Computed values

DFT-PBE gives tetragonal FeCr9Si6 (space group I4/m, No. 87) a ΔHf of -0.17 eV per atom. DFT-r2SCAN gives orthorhombic GeSi2O6 (space group C222, No. 21) (remark: doubtful: it includes the strain energy of another functional's geometry) a ΔHf of -2.59 eV per atom. DFT (LDA) predicts that zinc-blende magnesium telluride has a ΔHf of -0.84 eV per atom. In experiments on MgTe (P63mc), the formation enthalpy is -208 kJ/mol (powder, tabulated experimental enthalpy). DFT-PBE predicts that hexagonal carbon dioxide (CO2) (space group P6_222, No. 180) has a ΔHf of -0.61 eV per atom. DFT-PBEsol gives ZrNiH2 (space group Cmmm) a ΔHf of -0.44 eV per atom. MACE-MPA-0 (machine-learned potential) predicts that cubic Pb2OsLiO6 (space group Fm-3m, No. 225) has a ΔHf of -1.35 eV per atom. MACE-MPA-0+D3(BJ) (machine-learned potential) predicts that tetragonal Hg4CdTe5 (space group I-4m2, No. 119) has a ΔHf of -0.15 eV per atom. DFT (LDA) predicts that monoclinic Ge5Si6C5 (space group Cm, No. 8) has a ΔHf of 0.46 eV per atom. PBE+U predicts that monoclinic Mn5V2SbO12 (space group C2/m, No. 12) has a ΔHf of -2.05 eV per atom. rev-vdW-DF2 gives rhombohedral SnPbCS (space group R3m, No. 160) a ΔHf of 0.47 eV per atom. DFT-PBE predicts that La2AgGaSb4 (space group P-4m2) has a ΔHf of -0.66 eV per atom. DFT-PBEsol gives tetragonal Nb2TlCsO7 (space group P4/mmm, No. 123) a ΔHf of -2.04 eV per atom.